HSE run on CdZnTe2 [R3m, No. 160] finished: calculated Eg = 1.5 eV
vdW-DF2 run on MnFeCoPd [P4mm, No. 99] finished: density of states N(E) averaged over approximately EF ± 0.4 eV = 1.006 states/eV per atom, largest on-site spin moment = 3.297 Bohr magnetons
PET-MAD-S 1.6+D3(BJ) (machine-learned potential) run on Pb2HfTiO6 [Pmm2], +1.6% biaxial strain in the (001) plane finished: average volume per atom = 14 A^3/atom
GGA-PBEsol run on IrPtNi2Si4 [Pm], +1% uniaxial strain along [001] finished: average volume per atom = 13 A^3/atom
GW (G0W0 from PBE) run on rock-salt cesium chloride finished: calculated Eg = 7.6 eV [measured: CsCl (Pm-3m): band gap = 8.3 eV]
GGA-PBEsol run on beta-NaFeO2-type magnesium silicon nitride, +1% uniaxial deformation along [100] finished: calculated minimum direct band gap = 4.361 eV [measured: MgSiN2 (Pna21): smallest direct gap = 6.35 eV (film, optical transmittance)]
r²SCAN run on Co2NiSi6 [I4/mmm], -2% uniaxial strain along [110] finished: calculated Eg = 0.0 eV
GGA-PBEsol run on CdSnAs2 (cadmium tin arsenide) [P-4m2, No. 115] finished: crystallographic density Dx = 5.642 g/cm3, mean nearest-neighbour (NN) spacing = 2.623 Å, a = 4.278 Å, unit-cell parameter c = 6.126 Å, shortest interatomic distance involving Sn = 2.647 Å [measured: CdSnAs2 (chalcopyrite, I-42d): density = 5.71 g/cm³ (298 K)]